crystal & space group & case & functional & remark & result & expt. \\
\hline
(113) orthorhombic K$_{6}$Bi$_{2}$O surface & Amm2 & - & r2SCAN+rVV10 & - & surface energy per unit area 0.3 J m⁻² & - \\
triclinic FeSi$_{22}$O$_{44}$(PO$_{4}$) & P1 & - & r2SCAN meta-GGA & the magnetic order is undecided & largest site-resolved magnetic moment 3.71 μB; saturation magnetization 0.06 T; energy of the lowest non-ferromagnetic order relative to the ferromagnetic state 0.0 meV per magnetic atom & - \\
hexagonal Mg$_{2}$InN & P6$_{3}$/mmc & - & r2SCAN meta-GGA & - & volume per atom 17 Å³ per atom & - \\
tetragonal Mo$_{2}$O$_{4}$(AsO$_{4}$)F & P-42$_{1}$m & - & HSE06+D3 & - & magnetization M 0.0 Bohr magnetons per atom & - \\
(111) L12 Pd$_{3}$Au surface & Pm-3m & - & r2SCAN meta-GGA & - & adsorption energy of the undissociated H$_{2}$O molecule with the r²SCAN meta-GGA -0.37 eV & - \\
Ba6La3Cu6Ta3O25 & Pmm2 & - & r2SCAN meta-GGA & - & volume per atom 13 Å³ per atom & - \\
(211) cubic Ti$_{4}$Ge$_{3}$ surface & I-43d & - & DFT (PBEsol) & - & surface energy per unit area 2.1 J m⁻² & - \\
cubic BiCu$_{6}$O$_{8}$ & Fm-3m & - & r2SCAN meta-GGA & - & magnetization M 0.0 Bohr magnetons per atom & - \\
thallium iron oxide (TlFeO₃) & No. 62 & (100) facet & r2SCAN+U & - & surface energy per unit area 1.1 J m⁻² & - \\
orthorhombic Pd$_{4}$SnSb$_{3}$ & Imm2 & - & r2SCAN meta-GGA & - & modulus of rigidity 35 GPa; modulus of elasticity in tension 95 GPa & - \\
(010) orthorhombic Sc$_{2}$Zr$_{2}$Ge$_{3}$Se surface & Cmcm & - & r2SCAN meta-GGA & - & surface energy per unit area 0.4 J m⁻² & - \\
monoclinic Rb$_{2}$MgHfS$_{4}$ & P2/c & - & r2SCAN+rVV10 & - & volume per atom 24 Å³ per atom & - \\
La4Au9Ga24 & C2/m & (11-1) surface & DFT (PBEsol) & - & work function φ 4.4 eV & - \\
hexagonal yttrium oxysulphide & P-3m1 & - & r2SCAN meta-GGA & - & heat of formation -3.5 eV per atom & - \\
(0001) rhombohedral Sc$_{2}$In$_{2}$N surface & R-3m & - & RPBE & - & RPBE ΔE$_{ads}$(*O) 0.46 eV; CO adsorption energy (RPBE) -0.01 eV; E$_{ads}$(O) − E$_{ads}$(CO) (RPBE) 0.47 eV & - \\
Co3NiSi4 & P21 & dilute As solute & r2SCAN meta-GGA & - & ΔH$_{sol}$(As) 1.52 eV; solution enthalpy ΔH$_{sol}$ of As at the solid solubility limit 1.68 eV; lattice volume change per dissolved arsenic atom 3.6 Å^3; heat of solution at saturation minus that from the element 0.17 eV & - \\
orthorhombic Si$_{3}$O$_{3}$N$_{2}$ & Cmc2$_{1}$ & - & HSE06 hybrid DFT & - & computed E$_{g}$ 6.6 eV & - \\
monoclinic Co$_{2}$Ni$_{5}$ & C2/c & - & r2SCAN meta-GGA & - & modulus of rigidity 90 GPa; modulus of elasticity in tension 238 GPa & - \\
trigonal Be$_{4}$WN$_{4}$ & P3m1 & - & r2SCAN meta-GGA & - & heat of formation -1.1 eV per atom & - \\
rhombohedral Ir$_{12}$Ga$_{12}$Ge$_{16}$H & R-3m & NSP calculation & r2SCAN meta-GGA & - & heat of formation -0.4 eV per atom & - \\
Cu7GaAl6O14 & R-3 & N on O's site & r2SCAN, against HSE06's band edges & - & E$_{A}$ − E$_{V}$ 0.69 eV; ionisation energy of the defect's deepest level with respect to the closer band edge 0.69 eV; acceptor-related emission peak energy 2.49 eV; classical capture barrier 9.22 eV & - \\
C15 YRh$_{2}$ & - & - & r2SCAN meta-GGA & - & volume per atom 18 Å³ per atom & volume = 17.49 Å³/atom (diffraction) \\
monoclinic Y$_{4}$PtTe$_{5}$ & C2/m & - & r2SCAN+rVV10 & - & mass density 6.00 g cm⁻³; E$_{hull}$ (compound itself excluded from the hull) 245 meV atom⁻¹; cohesive energy 4.97 eV per atom & - \\
Mg3Zn8GaTe12 & P1 & (100) surface & r2SCAN meta-GGA & - & surface energy per unit area 0.4 J m⁻² & - \\